When Ruddlesden-Popper Ba$_{2}$SnO$_{4}$ is calculated with r2SCAN meta-GGA, the computed band gap is 3.5 eV.

When Lu$_{2}$NiFeO$_{6}$ (No. 14) is calculated with r2SCAN+U, the computed band gap is 0.0 eV.

When Mn(NH2)2 (P42/nmc) is calculated with HSE06 hybrid DFT, the computed band gap is 3.4 eV.

We ran HSE06 hybrid DFT on BaAu$_{2}$SnS$_{4}$ (No. 50) and found that its computed band gap is 2.5 eV.

We ran HSE06 hybrid DFT on MnS2 (P-3m1) and found that its computed band gap is 0.8 eV. Experiment gives MnS2 (Pa-3) a band gap of 2.0 eV (approximate value quoted from Zhou et al.).

When CoWO3(BO3) (P1) is calculated with r2SCAN+U, the computed band gap is 0.7 eV.

When SbAsSe$_{4}$ (No. 12) is calculated with r2SCAN+rVV10, the computed band gap is 0.1 eV.

When rock-salt SrO (Fm-3m) is calculated with HSE06 hybrid DFT, the computed band gap is 4.8 eV. In the lab, it shows a band gap of 6.0 eV.

We ran r2SCAN meta-GGA on YInW2N6 (I-4m2) and found that its computed band gap is 0.0 eV.

We ran r2SCAN meta-GGA on Lu$_{2}$RuO$_{5}$ (No. 14) and found that its computed band gap is 0.7 eV.

We ran r2SCAN meta-GGA on MnNiAl (No. 74) and found that its computed band gap is 0.0 eV.

We ran r2SCAN+U on ZnMn4O5 (I4/m) and found that its computed band gap is 1.7 eV.

When Ba$_{3}$LaCuAs$_{4}$ (No. 11) is calculated with r2SCAN meta-GGA, the computed band gap is 0.1 eV.

We ran HSE06 hybrid DFT on Cd$_{2}$Cr$_{4}$TeS$_{7}$ (No. 160) and found that its computed band gap is 1.4 eV.

When BaAu2NbS4 (P-1) is calculated with r2SCAN meta-GGA, the computed band gap is 0.7 eV.

We ran r2SCAN+rVV10 on BiP$_{4}$ (No. 38) (no spin) and found that its computed band gap is 0.0 eV.